Simulation summary

Task: estimate the r2SCAN meta-GGA result for InIrLiV (space group F-43m, #216).
Answer: theoretical band gap Eg 0.4 eV

Q: What does GGA-PBEsol give for Cu4NiY (space group P-6m2, #187)?
A: The phonon-limited resistivity along the most conductive direction at 300 K is 8.43 uOhm cm, the maximum-to-minimum directional resistivity ratio is 1.92, the ρph(77 K) from Ziman's resistivity formula is 1.99 uOhm cm, the phonon-limited TCR at 300 K is 0.36 % per K, the τ_Drude(300 K) is 18.6 fs and the plasma frequency (PBEsol) is 4.61 eV.

Q: What does r2SCAN meta-GGA give for θ-aluminum oxide (space group C2/m, #12)?
A: The cell volume per atom is 9 Å³/atom.
Experiment gives Al2O3 (C2/m) a volume of 9.37 Å³/atom (diffraction).

Q: What does r2SCAN meta-GGA give for O13P4Pb3 (space group P-1, #2)?
A: The cell volume per atom is 14 Å³/atom.
Measurements on it find a volume of 13.81 Å³/atom (diffraction).

Task: estimate the r2SCAN+rVV10 result for CsPtRb (space group P6_3/mmc, #194).
Answer: density 6.71 g/cm^3, E_hull (compound itself excluded from the hull) 82 meV atom⁻¹ and cohesive energy Ec 2.61 eV atom⁻¹

Q: What does an independent-particle absorption spectrum (r2SCAN, shifted to HSE06's gap) give for Cs2F5OV (space group I4mm, #107) (gap: HSE06, wavelength: 247, thickness: 500)?
A: The theoretical optical absorption edge minus bandgap is 0.93 eV, the difference in optical absorption threshold between polarizations is 0.03 eV, the linear absorption coefficient at a wavelength of 247 nm is 0.16 per μm, the maximum theoretical power conversion efficiency (PCE) of a solar absorber layer 500 nm thick is 0.0 % and the Abbe number (νd) is 38.4.

Task: estimate the r2SCAN meta-GGA result for AuReO4 (space group P3121).
Answer: density 6.89 g/cm^3, E_hull (compound itself excluded from the hull) 63 meV atom⁻¹ and cohesive energy Ec 4.91 eV atom⁻¹

Task: estimate the isotropic Eliashberg theory in r2SCAN result for H3RhSr (space group Pm-3m, #221).
Answer: Tc obtained from the isotropic Eliashberg equations with the r²SCAN functional 0.0 K

Q: What does r2SCAN meta-GGA give for CrF4Li (space group Cmmm, #65)?
A: The density is 3.54 g/cm^3, the E_hull (compound itself excluded from the hull) is 12 meV atom⁻¹ and the cohesive energy Ec is 4.56 eV atom⁻¹.

Task: estimate the r2SCAN, with faces that a learned potential relaxed and DFT didn't result for CaCd4Mg (space group P6/mmm, #191).
Answer: E_form of a 5 nm particle from MLFF-relaxed slabs not re-relaxed in DFT -0.086 eV atom⁻¹

Q: What does r2SCAN meta-GGA give for In3Pt2 (space group P-3m1, #164)?
A: The density is 12.13 g/cm^3, the E_hull (compound itself excluded from the hull) is 14 meV atom⁻¹, the cohesive energy Ec is 4.31 eV atom⁻¹ and the DOS at the Fermi level is 0.20 per eV per atom.

Task: estimate the r2SCAN, averaged at 300 K result for InCl (indium(I) chloride) (space group Cmcm, #63).
Answer: average hole effective mass 0.37 m0

Q: What does r2SCAN+rVV10 give for CaLu2Te4 (space group P2/m, #10)?
A: The density is 6.49 g/cm^3, the E_hull (compound itself excluded from the hull) is 13 meV atom⁻¹ and the cohesive energy Ec is 4.70 eV atom⁻¹.
Experiment gives CaLu2Te4 (rhombohedral) a density of 6.42 g/cm³.

Q: What does r2SCAN+D4 give for AgCO2 (silver oxalate) (space group C2/m, #12)?
A: The theoretical band gap Eg is 2.2 eV.

Task: estimate the r2SCAN+rVV10 result for MoO7Te2 (space group Pmn2_1, #31).
Answer: E_form -1.5 eV atom⁻¹

Task: estimate the PBE against the same mixture result for LiSn2 (space group P4/mmm, #123) (compare: mixture).
Answer: PBE energy relative to the mixture of competing phases 10 meV atom⁻¹